Computed values

Q: What does DFT (PBEsol) give for Ag₂InAu [No. 123]?
A: The lowest ω_opt(Γ) (< 0 if imaginary) is 74.76 cm^-1, the phonon resistivity ρph perpendicular to c at T = 300 K is 5.807 μΩ-cm, the c-axis resistivity due to electron-phonon scattering at 300 K is 6.685 μΩ-cm, the e-ph coupling constant is 0.357 and the electronic mean free path at T = 300 K is 15.72 nm.

In the lab, Ru (P63/mmc) at ambient pressure shows a Debye temperature of 600 K (0 K).
Task: estimate the DFT (PBEsol) result for hcp Ru [P63/mmc] (at 4.5 GPa).
Answer: θD from the mean sound velocity 586.1 K

Task: estimate the DFT (PBE) result for BeCdZnTe₃ [No. 156] (remark: without LO-TO splitting).
Answer: highest optical phonon frequency at Γ 455 cm^-1

Task: estimate the DFT (PBEsol) result for InAl2As3 [I-4m2].
Answer: calculated Eg^dir 0.986 eV

In experiments on BeS (F-43m), the band gap is 5.5 eV.
Q: What does GW (G0W0 from PBEsol) give for zinc-blende beryllium sulfide [No. 216]?
A: The calculated energy band gap is 4.30 eV.

Experiment gives unstrained GaAs (F-43m) a volume of 22.59 Å³/atom (diffraction).
Q: What does PET-MAD-S 1.6+D3(BJ) (machine-learned potential) give for gallium arsenide ((001) in-plane biaxial strain of +3%)?
A: The cell volume per atom is 23.2 A^3/atom.

Task: estimate the DFT (LDA) result for rhombohedral BaTiO3 [R3m] (remark: doubtful).
Answer: directional harmonic mean hole mass ⟨1/mh*⟩⁻¹ 1.119 m_e

In the lab, ZnTe (F-43m) shows a Debye temperature of 220 K.
Task: estimate the PET-OMAD-S (machine-learned potential) result for wurtzite zinc telluride.
Answer: θD from the mean sound velocity 220.5 K